Calculated properties

[PBEsol] CaF2-type cobalt disilicide: lattice constant a = 5.313 angstrom, mass density = 5.099 g/cc, mean nearest-neighbor separation = 2.300 angstrom, shortest Co nearest-neighbour distance = 2.300 angstrom, distance from cobalt to the furthest atom in its first coordination sphere = 2.300 angstrom; vs observed: a = 5.37 Å (CaF2 type), density 4.94 g/cm³ (fluorite, pycnometry)
[PBE+D3(BJ)] Mo3ReS5Se3 (space group P3m1): lattice constant a = 3.211 angstrom, lattice parameter c = 24.43 angstrom, mass density = 6.633 g/cc, mean nearest-neighbor separation = 2.440 angstrom, shortest Re nearest-neighbour distance = 2.388 angstrom, distance from rhenium to the furthest atom in its first coordination sphere = 2.390 angstrom
[PBEsol] WP (space group P-6m2): lattice constant a = 3.212 angstrom, lattice parameter c = 3.195 angstrom, mass density = 12.49 g/cc, mean nearest-neighbor separation = 2.448 angstrom, shortest P nearest-neighbour distance = 2.448 angstrom, distance from phosphorus to the furthest atom in its first coordination sphere = 2.448 angstrom; vs observed: WP (MnP-type, Pnma): density 12.3 g/cm³
[PBEsol] Sn2CGe (space group Pmn21), at 2 GPa: lattice constant a = 3.849 angstrom, b = 7.943 angstrom, lattice parameter c = 5.456 angstrom, mass density = 6.412 g/cc, mean nearest-neighbor separation = 2.284 angstrom, shortest Ge nearest-neighbour distance = 2.558 angstrom
[PBE] Tl3RuF6 (space group Fm-3m): lattice constant a = 9.262 angstrom, mass density = 6.924 g/cc, mean nearest-neighbor separation = 2.326 angstrom
[LDA] C14 Laves phase TiFe2 (space group P63/mmc): lattice constant a = 4.587 angstrom, lattice parameter c = 7.553 angstrom, mass density = 7.701 g/cc, mean nearest-neighbor separation = 2.399 angstrom, shortest Ti nearest-neighbour distance = 2.684 angstrom, distance from titanium to the furthest atom in its first coordination sphere = 2.827 angstrom; vs observed: a = 4.77, c = 7.75 Å (C14)
[PBEsol] Ti10Ge5Si (space group Amm2), +3% biaxial strain in the (100) plane: lattice constant a = 5.084 angstrom, b = 13.33 angstrom, lattice parameter c = 7.714 angstrom, mass density = 5.526 g/cc, mean nearest-neighbor separation = 2.602 angstrom, shortest Ti nearest-neighbour distance = 2.531 angstrom
[r²SCAN] Ru4Pt (space group P-3m1), -1% biaxial strain in the (0001) plane: lattice constant a = 2.689 angstrom, lattice parameter c = 21.97 angstrom, mass density = 14.47 g/cc, mean nearest-neighbor separation = 2.634 angstrom, shortest Pt nearest-neighbour distance = 2.689 angstrom, distance from platinum to the furthest atom in its first coordination sphere = 2.924 angstrom
[PBEsol] InBAlN3 (space group P21): lattice constant a = 5.317 angstrom, b = 4.837 angstrom, lattice parameter c = 5.321 angstrom, mass density = 5.445 g/cc, mean nearest-neighbor separation = 1.731 angstrom, β (conventional cell) = 119.8 deg
[PBEsol] Pb2ZrNbO6 (space group P4/mmm), uniaxially strained by +3% along [110]: lattice constant a = 4.120 angstrom, lattice parameter c = 8.148 angstrom, mass density = 8.348 g/cc, mean nearest-neighbor separation = 2.192 angstrom, shortest Nb nearest-neighbour distance = 1.978 angstrom, distance from niobium to the furthest atom in its first coordination sphere = 2.060 angstrom
[r²SCAN] Heusler LiAg2In: lattice constant a = 6.571 angstrom, mass density = 7.902 g/cc, mean nearest-neighbor separation = 2.845 angstrom, shortest Li nearest-neighbour distance = 2.845 angstrom, distance from lithium to the furthest atom in its first coordination sphere = 2.845 angstrom; vs observed: a = 6.57 Å (290 K, X-ray powder diffraction)
[PBEsol] cobalt monoboride (space group Pnma), -2.25% biaxial strain parallel to (001): lattice constant a = 4.964 angstrom, b = 2.981 angstrom, lattice parameter c = 3.962 angstrom, mass density = 7.902 g/cc, mean nearest-neighbor separation = 1.938 angstrom, shortest Co nearest-neighbour distance = 2.051 angstrom; vs observed: CoB (Pnma): a = 5.243, b = 3.037, c = 3.948 Å (diffraction, on the paper's own axes); unstrained CoB (Pnma): density 7.25 g/cm³ (291 K)